First-principles data

We ran GGA-PBEsol on Co1 Cu1 Ge1 Si1 (Pmc21, #26) and found that its average volume per atom is 12.9 Å³ per atom.
We ran MS2 on a sheet of Pt1 S2 (P-3m1, #164) (2 layers thick) (remark: doubtful) and found that its electron effective mass m* is 0.38 m₀.
We ran SevenNet-l3i5 (machine-learned potential) on Mg substituting for Au (next to 4 Bi and 8 Pd) in Pd6Au3In2Bi (Fmmm) (1 in 6) and found that its substitution energy E_sub is -0.84 eV.
When WC-type NbN is calculated with PET-OMat-S (machine-learned potential), the average volume per atom is 11.1 Å³ per atom. When NbN (P-6m2) is measured, the volume is 10.44 Å³/atom (diffraction).
We ran GGA-PBEsol on In1 N3 Sc1 Y1 (P3m1, #156) (remark: doubtful) and found that its directional harmonic mean hole mass ⟨1/m_h*⟩⁻¹ is 0.417 m₀.
When the (001) surface of MgTe (Fm-3m) (17.9 Å film) is calculated with TPSS, the theoretical lowest direct bandgap is 1.015 eV. In the lab, bulk MgTe (F-43m) shows a band gap of 3.67 eV (2 K).
When a neutral Cd interstitial in CdZnIn4O8 (F-43m) (28-atom cell, from the pure elements) is calculated with GGA-PBEsol (remark: doubtful), the ΔE_f is 2.95 eV.
When the point defect P(C) (site 1 of 2) in graphite (C) (P63/mmc, #194) (sublattice concentration 1/48) is calculated with LDA, the theoretical highest occupied to lowest unoccupied eigenvalue gap is 0.000 eV.
When the (11-20) surface plane of ordered Ga0.5Al0.5P (P3m1, #156) (film thickness 3.8 Å) is calculated with PBE+D3(BJ), the EA is 3.63 eV.
We ran r²SCAN on ordered Si0.5Sn0.5 (P63mc, #186) and found that its average volume per atom is 27.2 Å³ per atom.
We ran LDA on SbAsP2 (P1) (remark: doubtful: it includes the strain energy of another functional's geometry) and found that its heat of formation is 0.10 eV/atom.
When a (11-20) film of Al1 Mg1 (roughly 9 Å in thickness, a {110} face of the cubic parent, outermost magnesium substituted with zinc) is calculated with LDA (remark: doubtful), the near-Fermi-level density of states (DOS, window half-width ≈ 0.2 eV) is 0.393 states/eV per atom.
When the (0001) surface of hcp Li (P63/mmc) (10.2 Å film) is calculated with LDA, the WF is 3.46 eV. Experiment gives Li (phase not stated) a work function of 2.9 eV (relatively uncertain value, field emission).
When the (11-20) surface of Zn2SSe (P3m1) (3.9 Å film) is calculated with LDA, the γ_surf is 0.46 J m⁻².
We ran r²SCAN on the (100) surface plane of Ni1 Pd1 Si2 (Pmn21, #31) (film thickness 6.8 Å) and found that its γ_surf is 1.64 J m⁻².
We ran GGA-PBEsol on Pt1 Si2 Zn1 (P-3m1, #164) and found that its near-Fermi-level density of states (DOS, window half-width ≈ 0.4 eV) is 0.374 states/eV per atom.
We ran GGA-PBEsol on ZrTi2N3 (P-3m1) and found that its lattice constant a is 3.060 Å, its c is 7.492 Å, its crystallographic density D_x is 6.258 g/cm^3, its avg. NN distance r_NN is 2.145 Å and its min. internuclear distance is 2.125 Å.
We ran PET-OMAD-S (machine-learned potential) on the point defect Ta(Y) in B2 C2 Y1 (P4/mbm, #127) (sublattice concentration 1/8) and found that its substitution energy E_sub is 3.66 eV.
We ran RPBE on a neutral P vacancy (next to 2 Al and 2 In) in InAl2P3 (Imm2) (30-atom cell) and found that its total spin moment m_s of the cell is 0.999 μB and its maximum atom-resolved spin moment is 0.201 μB.
When the (0001) surface of C40 NbSi2 (P6222) (11.0 Å film) is calculated with r²SCAN (remark: doubtful: it includes the strain energy of another functional's geometry), the γ_surf is 2.41 J m⁻².
We ran RPBE on the (010) surface plane of Pd1 Pt1 Si2 (Pmc21, #26) (film thickness 18.0 Å) (remark: doubtful: it includes the strain energy of another functional's geometry) and found that its γ_surf is 1.75 J m⁻².
When the (11-20) surface plane of Na1 S1 Sc1 Te1 (R3m, #160) (film thickness 6.0 Å) is calculated with HSE, the theoretical bandgap energy is 1.91 eV.
We ran PBE+D3(BJ) on Mo3 Te8 Ti1 (Pm, #6) and found that its lattice constant a is 6.434 Å, its b lattice parameter is 3.453 Å, its c is 13.07 Å, its crystallographic density D_x is 7.780 g/cm^3, its avg. NN distance r_NN is 2.730 Å and its β angle of the conventional unit cell is 94.20 deg.
We ran WC on the point defect Sr(Na) in I1 Na1 (I4/mmm, #139) (1-in-16 doping, with -1.2% equibiaxial strain parallel to (001)) and found that its substitution energy E_sub is 1.04 eV.
When Pb3 S1 Se2 (Immm, #71) is calculated with r²SCAN, the theoretical lowest direct bandgap is 0.727 eV.
We ran GGA-PBE on the point defect In(P)^{0} in In4 N3 P1 (P-43m, #215) (32-atom supercell) and found that its average outward displacement of the defect's nearest neighbors is 0.214 Å and its maximum change in position of a host atom is 0.214 Å.
When the (11-20) surface plane of C1 Ge5 Si2 (P3m1, #156) (film thickness 3.8 Å) is calculated with GGA-PBE, the EA is 4.16 eV.
When the (110) surface plane of zinc blende AlP (film thickness 7.7 Å) is calculated with revPBE+D3(BJ) (remark: doubtful: it includes the strain energy of another functional's geometry), the γ_surf is 1.29 J m⁻².
When Hf6Al2CN (C2/m) is calculated with r²SCAN, the average volume per atom is 17.0 Å³ per atom.
When the (110) surface plane of ordered W0.5Mo0.5Si2 (P4/mmm, #123) (film thickness 4.5 Å) is calculated with GGA-PBE (remark: doubtful: it includes the strain energy of another functional's geometry), the γ_surf is 2.16 J m⁻².
When the (100) surface of TaNbAsP (Imm2) (10.1 Å film) is calculated with GGA-PBEsol, the avg. NN distance r_NN is 2.488 Å, the separation of the film's two opposite outermost atomic planes is 8.723 Å and the min. internuclear distance is 2.364 Å.
We ran HSE on the (11-20) surface plane of ordered Hg0.5Zn0.5Se (P3m1, #156) (film thickness 4.1 Å) and found that its valence band maximum below the vacuum level is 6.42 eV.